Q: What does BEEF-vdW give for Y on the Ti site in anatase (TiO2) (1 out of 18)?
A: The net spin magnetisation per cell is 0.999 μB and the maximum atom-resolved spin moment is 0.156 μB.

Task: estimate the HSE06+D3(BJ) result for a neutral vacancy on the S sublattice (site 5 of 5) in TaW3S5Se3 in Pm (24-atom supercell) (remark: doubtful: the average over energy may be far from the value at the Fermi level itself, and can even change the other way).
Answer: average DOS within approximately ±0.4 eV of the Fermi level 0.074 states/eV per atom

Q: What does HISS give for the (11-20) surface plane of TlCrVI6 in P312 (10.6 Å thick film)?
A: The ionization energy is 6.31 eV.

Q: What does DFT-PBEsol give for the (10-10) surface of Ag5Al in P-62m (17.1 Å film)?
A: The work function φ is 4.29 eV.

Q: What does r2SCAN+rVV10 give for Al on the Sn site (4-fold site) in SnS in Amm2 (4.17% Al substitution)?
A: The lattice constant a is 3.928 angstrom, the b-axis lattice constant is 9.362 angstrom, the unit-cell parameter c is 8.320 angstrom, the ⟨d_NN⟩ (dopant site, 4-fold coordination) is 2.281 angstrom and the relative change in volume per atom is -0.534 %.

Q: What does DFT-r2SCAN give for Bi substituting for Pb in RbPb2Br5 in Fmmm (1 in 8)?
A: The lattice constant a is 12.02 angstrom, the b-axis lattice constant is 12.10 angstrom, the unit-cell parameter c is 14.79 angstrom, the ⟨d_NN⟩ (dopant site, 8-fold coordination) is 3.230 angstrom and the relative change in volume per atom is 0.743 %.

Task: estimate the DFT-PBEsol result for a neutral vacancy on the Ni sublattice (4-fold site) in Sr2RhNi3Sb4 in P-4m2 (30-atom supercell, elemental reference states).
Answer: E_form 0.38 eV

Task: estimate the DFT (LDA) result for the (100) surface plane of Sc4GeO8 in C2/m (10.1 Å thick film).
Answer: electron affinity 4.75 eV

Task: estimate the DFT (LDA) result for the (110) surface of Sr2AgZn in P4/mmm (10.9 Å film).
Answer: average DOS within approximately ±0.2 eV of the Fermi level 0.689 states/eV per atom

Task: estimate the DFT-HSE06 result for the (100) surface plane of CoPdP in P4/nmm (8.9 Å thick film).
Answer: work function φ 4.88 eV

Q: What does r2SCAN-L give for Cl substituting for O (next to 2 Ir and 1 W) in IrWO5 in Amm2 (1 in 20) (remark: doubtful: it includes the strain energy of another functional's geometry)?
A: The ΔE_sub is 2.11 eV.

Task: estimate the DFT-PBEsol result for Y3NiAl3 in P-1 (remark: doubtful: it relaxed to a cell whose proportions differ from the given one's by over 8%).
Answer: average DOS within approximately ±0.4 eV of the Fermi level 0.860 states/eV per atom

Task: estimate the MACE-MPA-0 (machine-learned potential) result for ZrPtSi2 in Cmcm.
Answer: G_VRH 46.74 GPa, polycrystalline Young's modulus (Hill) 127.5 GPa, Poisson's ratio ν_H in the Hill approximation 0.364, polycrystalline longitudinal sound velocity 5.048 km/s, shear sound speed (polycrystalline) 2.335 km/s and Debye temperature Θ_D from the average sound velocity 307.1 K

Q: What does DFT-HSE06 give for a neutral Cd-on-Hg antisite in HgCdSTe in R3m (28-atom cell)?
A: The calculated E_gap (HOMO-LUMO) is 0.156 eV.

Q: What does PET-OMAD-S (machine-learned potential) give for the (001) surface plane of TiCoP in Pnma (10.2 Å thick film)?
A: The E_surf is 2.73 J/m^2.

Task: estimate the r2SCAN+D3(BJ) result for a neutral Te vacancy in Hf3S5Te in P31m (54-atom cell).
Answer: avg. 1NN radial relaxation around the defect (+ outward, − inward) 0.258 angstrom and maximum atomic displacement in the host lattice 0.259 angstrom

Task: estimate the optPBE-vdW result for a neutral S-on-W antisite (site 2 of 3) in W3MoS2Te6 in Pmm2 (48-atom cell, from the pure elements) (remark: doubtful: it includes the strain energy of another functional's geometry).
Answer: E_form 3.65 eV

Task: estimate the SevenNet-l3i5 (machine-learned potential) result for Ti2V2C3N in R-3m.
Answer: elastic stiffness constant C44 190.8 GPa, Poisson's ratio ν_H in the Hill approximation 0.268, polycrystalline longitudinal sound velocity 9.573 km/s, shear sound speed (polycrystalline) 5.388 km/s and Debye temperature Θ_D from the average sound velocity 846.0 K
As measured, Ti2V2C3N (alloy, Fm-3m) has a Poisson's ratio of 0.2 (sound velocity).

Task: estimate the LC-ωPBE result for Te on the Cl site in CdBiS2Cl in C2/m (1 out of 6).
Answer: calculated width of the largest electronic gap close to E_F 5.689 eV, calculated E_gap (HOMO-LUMO) 5.689 eV, net spin magnetisation per cell 1 μB and maximum atom-resolved spin moment 0.579 μB

Task: estimate the DFT (LDA) result for CsCl-type VMn.
Answer: average DOS within approximately ±0.4 eV of the Fermi level 0.535 states/eV per atom

Q: What does DFT-r2SCAN give for Co on the Zn site in LiNbO3-type ZnGeO3 (1 out of 8)?
A: The net spin magnetisation per cell is 3 μB and the maximum atom-resolved spin moment is 2.589 μB.

Task: estimate the DFT-HSE06 result for S substituting for Te (next to 1 Ge and 2 Sb) in a sheet of GeSbTe3 (8.33% S) (remark: doubtful).
Answer: work function φ 5.24 eV

Task: estimate the DFT-PBEsol result for MgScIrPt in P4mm.
Answer: average DOS within approximately ±0.4 eV of the Fermi level 0.258 states/eV per atom

Q: What does MEAM (force field) give for Pd8Cu3 in C2/m?
A: The lowest zone-centre optic mode frequency (negative when imaginary) is 58.01 cm⁻¹.